Al3GaN6Sc2 in C2/m, No. 12
functional: r²SCAN
remark: doubtful: it includes the strain energy of another functional's geometry
enthalpy of formation: -1.42 eV/atom

Al2As4GaP2Sb3 in Cm, No. 8
functional: MACE-MPA-0 (machine-learned potential)
enthalpy of formation: -0.11 eV/atom

Bi2BrClO4Sr2 in Amm2, No. 38
functional: PBE
enthalpy of formation: -2.01 eV/atom

Pt3S2Se6Sn, freestanding sheet
functional: PBEsol
enthalpy of formation: -0.38 eV/atom

ordered In0.5Ga0.5S in P63mc, No. 186
functional: optB88-vdW
remark: doubtful: it includes the strain energy of another functional's geometry
enthalpy of formation: -0.67 eV/atom

As2CuY in P4/nmm, No. 129
functional: LDA
remark: doubtful: it includes the strain energy of another functional's geometry
enthalpy of formation: -0.89 eV/atom

ZrCo6Ge6 in P6/mmm
functional: PET-OMat-S (machine-learned potential)
enthalpy of formation: -0.34 eV/atom

H4KNaPd in I-4m2, No. 119
functional: PBEsol
enthalpy of formation: -0.28 eV/atom

GaIn3SSe3 in Cm, No. 8, freestanding sheet, 1L
functional: r2SCAN+D4
remark: doubtful: it includes the strain energy of another functional's geometry
enthalpy of formation: -0.62 eV/atom

β-Cu2HgI4
functional: LDA
remark: doubtful: it includes the strain energy of another functional's geometry
enthalpy of formation: -0.43 eV/atom

HfTiSi2 in P21/m
functional: PET-OMat-S (machine-learned potential)
enthalpy of formation: -0.78 eV/atom

ScTaO4 in C2/m
functional: PBE
remark: doubtful: it includes the strain energy of another functional's geometry
enthalpy of formation: -3.19 eV/atom

HfZrSeS5, sheet
functional: PBE
enthalpy of formation: -1.20 eV/atom

Hf3GeO8 in C2/m
functional: r²SCAN
remark: doubtful: it includes the strain energy of another functional's geometry
enthalpy of formation: -3.33 eV/atom

FeLiSSe in P3m1, No. 156
functional: LDA
enthalpy of formation: -0.57 eV/atom

LiNaNbO6Ta in R3, No. 146
functional: PBEsol
enthalpy of formation: -2.63 eV/atom

Al2As2Ga3Sb3 in R3m, No. 160
functional: LDA
remark: doubtful: it includes the strain energy of another functional's geometry
enthalpy of formation: -0.23 eV/atom

MgPb4S6Sn in P2/m, No. 10
functional: PBEsol
remark: doubtful: it includes the strain energy of another functional's geometry
enthalpy of formation: -0.65 eV/atom

GeSiCSn in Cm
functional: MS2
remark: doubtful: it includes the strain energy of another functional's geometry
enthalpy of formation: 0.44 eV/atom

HfO8SiSn2 in P-1, No. 2
functional: PBEsol
remark: doubtful: it includes the strain energy of another functional's geometry
enthalpy of formation: -2.28 eV/atom

AsIn3PSb in P3m1, No. 156
functional: PBEsol
enthalpy of formation: -0.12 eV/atom

HfO8Si3 in Immm, No. 71
functional: r²SCAN
enthalpy of formation: -2.92 eV/atom

AgCuO2 in C2/m
functional: SevenNet-l3i5 (machine-learned potential)
enthalpy of formation: -0.35 eV/atom

Be6SeTe5 in Cm, No. 8
functional: LDA
enthalpy of formation: -0.42 eV/atom

TiP-type AsHf
functional: PBEsol
enthalpy of formation: -1.06 eV/atom

AgAu4Sr in Cmmm, No. 65
functional: PET-OMAD-S (machine-learned potential)
enthalpy of formation: -0.40 eV/atom

La2OSe2 in P21/c, No. 14
functional: PBE+D3(BJ)
remark: doubtful: it includes the strain energy of another functional's geometry
enthalpy of formation: -2.66 eV/atom

TaSnSe4 in P2/m
functional: rev-vdW-DF2
enthalpy of formation: -0.54 eV/atom

Ga5P4Sb in Imm2
functional: MS2
remark: doubtful: it includes the strain energy of another functional's geometry
enthalpy of formation: -0.32 eV/atom

HfO9Sr3Ti2 in P-3m1, No. 164
functional: WC
remark: doubtful: it includes the strain energy of another functional's geometry
enthalpy of formation: -3.28 eV/atom

Pb2SO5 in C2/m
functional: r²SCAN
enthalpy of formation: -1.60 eV/atom
experiment: formation enthalpy -1157.5 kJ/mol, or -1.4995 eV/atom (298 K)

D022 Pd3Ta
functional: PBE
enthalpy of formation: -0.48 eV/atom
experiment: formation enthalpy -144.4 kJ/mol (direct synthesis calorimetry at 1473 K)